First-principles data

- AlCu (0 1 0) surface (#11), thickness t = 8.0 Å: HSE06 work function 4.56 eV
- wolframite-type ScTaO4 (P2/c), Hf substituting for Ta, 1 in 4: BEEF-vdW (remark: doubtful: it includes the strain energy of another functional's geometry) ΔE_sub 0.80 eV
- NbMo3WAl (#8): r2SCAN mean bond length at the Mo site for 8-fold coordination 2.726 Å, mean bond length at the Nb site for 8-fold coordination 2.786 Å
- Ti3Ta2Ge3 (P63/mcm), neutral Ta vacancy, 32-atom cell: PBEsol DOS near EF (about ±0.4 eV) 0.717 states/eV per atom
- Ba2Mg6Ge3 (#189): LDA (remark: doubtful: it includes the strain energy of another functional's geometry) enthalpy of formation -0.37 eV atom⁻¹
- FeCoSi, film with its surfaces parallel to the (010) planes, ~7 Å thick: BEEF-vdW magnetization M 1.04 Bohr magnetons per atom
- V2W4CN5 (P3m1): r2SCAN enthalpy of formation -0.56 eV atom⁻¹
- Y2Ag2Mg2Ga (#8): r2SCAN+D3(BJ)-ATM+SOC V/N 21.6 Å³/atom
- La9In3O2 (#164), Sc at the In position (Sc_In) (site 2 of 2), 1 in every 6 substituted: HSE06 DOS near EF (about ±0.4 eV) 0.707 states/eV per atom
- Mg2LaY2 (#63): r2SCAN+SOC (remark: doubtful: it includes the strain energy of another functional's geometry) enthalpy of formation -0.09 eV atom⁻¹
- Li2AgMnCl6 (#1), Se at the Cl position (Se_Cl) (site 5 of 6), 5.56% Se substitution: PBEsol total magnetic moment per cell 11 μB, maximum local spin moment 3.612 μB
- Ba3HfTi2O9 (#164), Sb at the Ti position (Sb_Ti), 1 in every 6 substituted: r2SCAN+D3(BJ) ΔE_sub 6.16 eV
- La4Ti3O12 (R-3), Fe substituting for Ti (site 2 of 2), 1 in 6: HSE06 theoretical largest gap near EF 2.342 eV, theoretical energy separation between the highest filled and lowest empty states 0.000 eV, total magnetic moment per cell 4 μB, maximum local spin moment 3.640 μB; vs experimental value: undoped La4Ti3O12 (R-3): band gap 3.95 eV (powder, diffuse reflectance onset)
- Hf3ZrMn4Rh4Ge4 (#215): r2SCAN theoretical band-gap energy 0.32 eV
- Sr2H3B5O11 (C2), neutral O vacancy (site 6 of 6), 42-atom cell: HSE06 theoretical largest gap near EF 5.631 eV, theoretical energy separation between the highest filled and lowest empty states 5.631 eV
- CaZnAsH (11-20) surface (#166), thickness t = 8.2 Å: HISS theoretical minimum direct band gap 2.405 eV